Computed values

CrTiVTe4 (space group Cm) | r2SCAN meta-GGA | ΔE_f: -0.65 eV per atom
high-temperature LaIr₂Si₂ | r2SCAN meta-GGA | net magnetic moment μ: 0.00 Bohr magnetons per atom
Zr₂CuAl₅ (space group P4/mmm, tetragonal) | r2SCAN meta-GGA | current spin polarization (I_maj − I_min)/(I_maj + I_min): 0.00 % | smallest principal plasma frequency: 4.83 eV | max. eigenvalue of the ω_p tensor: 5.23 eV | ρ × λ: 17.1 10⁻¹⁶ Ω m² | minimum ρλ over the transport axes: 16.3 10⁻¹⁶ Ω m² | worst-axis ρλ product: 17.5 10⁻¹⁶ Ω m²
GdCrO₄ zircon | r²SCAN+U | magnetization: 1.14 T | energy change from FM to the most stable non-FM ordering: 2 meV per magnetic atom; vs lab value: saturation moment per atom 1.312 μB (powder, 4 K, SQUID magnetometry at 9 T)
In₂GeTe (space group I4̄2d, tetragonal) | HSE06 hybrid DFT | ΔE_f: -0.22 eV per atom
NbMoO₄ (space group Cmmm, orthorhombic) | r²SCAN+U | G-modulus: 84 GPa | Young modulus: 223 GPa
Fe₃Pt₄Cu (space group P4/mmm, tetragonal) | r2SCAN meta-GGA | G-modulus: 81 GPa | Young modulus: 217 GPa
Ba2As2O7 (space group P-1) | r2SCAN meta-GGA | atomic volume: 16.6 Å³/atom
AgAsSe (100) surface (space group Pnma, orthorhombic), slab: large | r²SCAN+rVV10 | OH adsorption energy with the functional used in this calculation: 0.84 eV | OOH adsorption energy with the functional used in this calculation: 4.38 eV | OH adsorption energy minus OOH adsorption energy with the DFT functional chosen for this attempt: -3.54 eV
chalcopyrite MgGeAs₂ (100) surface | r²SCAN+rVV10 | E_surf: 0.90 J/m^2
Li4Sn3Se8 (space group C2/m) | r2SCAN meta-GGA | net magnetic moment μ: 0.00 Bohr magnetons per atom
MgAlBO4 (space group Pnma) | r2SCAN meta-GGA | G-modulus: 122 GPa | Young modulus: 299 GPa